Computed values

1. Y₂Bi₂Se₃Te₃ (space group No. 8): MACE-MPA-0+D3(BJ) (machine-learned potential) V/N 30.7 Å³ per atom
2. InSb (space group No. 123): PBEsol (remark: without LO-TO splitting) highest phonon wavenumber at q = 0 (without LO–TO splitting) 122 1/cm; vs expt.: InSb (zinc blende, F-43m): highest zone-centre phonon = 180 cm⁻¹ (Raman spectroscopy)
3. AlCo (space group No. 187), on the lattice of TiCo: LDA (VWN) D(E) averaged from about 0.2 eV below to about 0.2 eV above E_F 0.714 states/eV per atom, average Fermi velocity 4.207 10⁵ m/s, spin polarization near the Fermi level -23.41 %, largest on-site spin moment 0.664 μB
4. K₂TaNbO₆ (space group No. 38), +0.75% biaxial strain in the (001) plane: PBEsol (remark: without LO-TO splitting) highest phonon wavenumber at q = 0 (without LO–TO splitting) 861 1/cm
5. LuAlO₃ (space group No. 161), +0.8% biaxial strain in the (0001) plane: PBEsol (remark: doubtful) d_max from Lu to its first coordination shell 2.411 Å
6. GaSnB2 (space group R-3m), at 7.5 GPa: LDA D(E) averaged from about 0.2 eV below to about 0.2 eV above E_F 0.351 states/eV per atom, average Fermi velocity 12.21 10⁵ m/s
7. V₃CrO₈ (space group No. 65), +1.5% biaxial strain in the (001) plane, other dimensions held: PBEsol D(E) averaged from about 0.4 eV below to about 0.4 eV above E_F 0.465 states/eV per atom, spin polarization near the Fermi level 67.47 %, largest on-site spin moment 2.041 μB, elastic strain energy 6.922 meV per atom, average in-plane stress (tensile positive) 7.414 GPa
8. layered LiTiO₂ (space group No. 166), +0.8% uniaxial strain along [1-100]: PBEsol DOS at the Fermi level 0.386 states/eV per atom, average Fermi velocity 4.427 10⁵ m/s, elastic strain energy 0.477 meV per atom, uniaxial stress σ (positive in tension) 2.334 GPa